{"formula": "PdNiSi2", "sg": "Pmc21, no. 26", "xc": "GGA-PBE", "average DOS within approximately ±0.2 eV of the Fermi level [states/eV per atom]": 0.279}
{"formula": "ordered Hf0.5Ti0.5O2", "sg": "P21/m, no. 11", "xc": "MACE-MPA-0 (machine-learned potential)", "volume [Å³ per atom]": 11.1}
{"formula": "B2 KCl", "sg": "Pm-3m", "case": "(110) surface, 10.6 Å film", "measured": "KCl (Fm-3m): electron affinity = 0.6 eV (published photoelectric threshold minus luminescence-excitation gap)", "xc": "DFT-LDA", "E_vac − E_CBM [eV]": 1.65}
{"formula": "NiV2O6", "sg": "C2/m", "case": "sheet, 2 layers", "xc": "DFT-LDA", "largest local spin magnetic moment μ_spin [μB]": 1.465}
{"formula": "HfN", "sg": "Immm", "xc": "GGA-PBE", "average DOS within approximately ±0.4 eV of the Fermi level [states/eV per atom]": 0.297}
{"formula": "Li2CdSiGe2", "sg": "R3m, no. 160", "xc": "GGA-PBEsol", "average DOS within approximately ±0.4 eV of the Fermi level [states/eV per atom]": 0.218}
{"formula": "ordered PdGe0.5Si0.5", "sg": "P21, no. 4", "case": "(100) surface plane, 14.8-Å-thick slab", "xc": "GGA-PBE", "remark": "doubtful: it includes the strain energy of another functional's geometry", "surface energy γ [J/m²]": 0.56}
{"formula": "InAlPSb", "sg": "Pmm2, no. 25", "case": "neutral point defect In_{Sb}, 32-atom supercell, referenced to the pure elements", "xc": "PET-OMat-S (machine-learned potential)", "defect formation enthalpy ΔHf [eV]": 1.29}
{"formula": "GaAl2NAs2", "sg": "Imm2, no. 44", "xc": "PET-OMAD-S (machine-learned potential)", "remark": "without LO-TO splitting", "top zone-centre optical mode [cm-1]": 687}
{"formula": "Si3GeC2O4", "sg": "C2", "case": "sheet, 1 layer", "xc": "PBE+D3(BJ)", "remark": "doubtful", "E_vac − E_CBM [eV]": 4.55}
{"formula": "ordered Si0.5Ge0.5O2", "sg": "P21, no. 4", "xc": "SevenNet-0 (machine-learned potential)", "volume [Å³ per atom]": 16.2}
{"formula": "alpha-quartz germanium(IV) oxide", "case": "(0001) surface plane, 5.6-Å-thick slab", "xc": "WC", "E_vac − E_CBM [eV]": 6.31}